First-principles data

PBE gives the (100) NbTaN surface (space group P4/nmm) (thickness t = 6.2 Å) a vacuum work function of 3.60 eV.

optB88-vdW gives the (001) PdSi surface (space group P2_13) (thickness t = 7.3 Å) a vacuum work function of 4.72 eV.

LDA gives the (001) rock-salt TiC surface (thickness t = 12.9 Å) a vacuum work function of 4.87 eV. Measurements on it find a work function of 3.8 eV ((001) face, experiment quoted from Oshima et al.).

vdW-DF2 gives a two-dimensional (2D) nanosheet of FeLiI4 (space group C2/m) (1-layer-thick film) a vacuum work function of 6.00 eV.

LDA gives a (100) film of ThNi (about 14 Å thick) a vacuum work function of 3.00 eV.

LDA gives the (010) Pd3P surface (space group Pnma) (thickness t = 3.7 Å) a vacuum work function of 4.72 eV.

rSCAN gives a sheet of GeBiSbSe4 (space group R3m) (2 layers) (remark: doubtful) a vacuum work function of 4.77 eV.

PBE gives the (100) CdTi surface (space group P4/nmm) (thickness t = 5.7 Å) a vacuum work function of 3.18 eV.

r2SCAN predicts that the (110) ordered W0.2Mo0.8 surface (space group I4/m) (thickness t = 9.9 Å) has a vacuum work function of 3.84 eV.

PBE gives the (110) Heusler Ni2MnGe surface (thickness t = 8.2 Å) a vacuum work function of 4.53 eV.

PBE gives the (11-20) surface of NiAs-type CrSb (space group P63/mmc) (3.9 Å film) a vacuum work function of 5.05 eV.

PBE predicts that the (010) Ni3RuN surface (space group C2/m) (thickness t = 8.9 Å) has a vacuum work function of 4.90 eV.